Calculated properties

1. Sn2Nb3 (P4/mbm, tetragonal): DFT-r2SCAN V/N 19.8 Å3/atom
2. Hf3Mn2Ag (P4/mmm), at 5 GPa: HSEsol V/N 16.2 Å3/atom
3. MnCrAs2 (Pmn2_1, orthorhombic): DFT-HSE06 (remark: doubtful: it relaxed to a cell whose proportions differ from the given one's by over 8%) V/N 17.7 Å3/atom
4. Cs2TaBr6 (P-3m1): DFT (LDA) V/N 30.2 Å3/atom
5. TiP2O6F2 (P-3m1, trigonal): SevenNet-0+D3(BJ) (machine-learned potential) V/N 13.1 Å3/atom
6. ScCsS2 (P6_3/mmc, hexagonal), at p = 0.5 GPa: vdW-DF3-opt2 V/N 24.9 Å3/atom
7. C12H8AgN5O3 (C2, monoclinic): CHGNet 0.3.0+D3(BJ) (machine-learned potential) V/N 10.8 Å3/atom [measured: volume = 11.46 Å³/atom (293 K, diffraction)]
8. Al3Ga3InAs7 (R3m, rhombohedral), (0001)-plane biaxial strain: -1.5%: DFT-HSE06 V/N 23.2 Å3/atom
9. AlGa3P2SbAs (P1, triclinic), at p = 4 GPa: PET-MAD-S 1.6+D3(BJ) (machine-learned potential) V/N 21.5 Å3/atom
10. Y4Si5Ge (C2/m), -0.5% uniaxial strain along [001]: DFT-PBEsol V/N 19.5 Å3/atom
11. Pd6MnTa (P-6m2, hexagonal): PET-OMat-S (machine-learned potential) V/N 15.2 Å3/atom
12. Hf2Ge (I4/mcm, tetragonal), (110)-plane biaxial strain: -0.8%: r2SCAN+SOC V/N 18.9 Å3/atom
13. η-InCu2: DFT-PBEsol V/N 14.7 Å3/atom
14. SbAl4PAs4 (R3m, rhombohedral): DFT-PBEsol V/N 24.1 Å3/atom
15. Cu4Co4TaTi3 (Pmm2, orthorhombic): MACE-MPA-0 (machine-learned potential) V/N 12.8 Å3/atom
16. C10H4Bi2S2 (P2_1/c, monoclinic), (001)-plane biaxial strain: -1%: r2SCAN+D3(BJ) V/N 14.0 Å3/atom
17. PtPd3CoCu5 (Pmm2, orthorhombic): EAM (force field) V/N 12.9 Å3/atom
18. Ru2Mo3V4 (P-3m1, trigonal), at p = 4 GPa: DFT-PBEsol V/N 13.6 Å3/atom
19. Mo3S5Te (P3m1, trigonal): r2SCAN+rVV10 V/N 19.1 Å3/atom
20. PbN3I (P21/m): DFT-r2SCAN V/N 20.8 Å3/atom
21. CsSnSb (P63mc): MACE-MPA-0 (machine-learned potential) V/N 41.7 Å3/atom
22. La2MgGeO6 (R-3, rhombohedral), (0001)-plane biaxial strain: -1%: MACE-MPA-0 (machine-learned potential) V/N 11.9 Å3/atom
23. tungsten mononitride (I4_1md, tetragonal): HISS+SOC V/N 9.9 Å3/atom [measured: WN (P-6m2): volume = 10.23 Å³/atom (diffraction)]
24. YCa3 (Cmmm, orthorhombic), at p = 6 GPa: DFT-r2SCAN V/N 32.3 Å3/atom
25. Ba2Ag2HfSe4S (Cm): PET-OMAD-S (machine-learned potential) V/N 25.2 Å3/atom
26. Al5Ni3PtCo (P4mm, tetragonal), P4mm-type order, 18% pairs of dissimilar atoms: DFT-PBEsol V/N 12.2 Å3/atom
27. MnAu5Sb (P4/mmm): DFT (LDA) V/N 18.3 Å3/atom
28. PbCuAsS4 (I-4), I-4 order with 100% unlike pairs: DFT-r2SCAN V/N 25.2 Å3/atom
29. Ag4InSn2Sb (Pmm2): PET-OMat-S (machine-learned potential) (remark: doubtful: it relaxed to a cell whose proportions differ from the given one's by over 8%) V/N 22.6 Å3/atom
30. HfAg3LiTe4 (P-43m, cubic): DFT-r2SCAN V/N 30.4 Å3/atom
31. TeAs2 (P-3m1): rev-vdW-DF2 V/N 25.0 Å3/atom
32. Fe3As (Pm-3m, cubic): optB88-vdW V/N 12.5 Å3/atom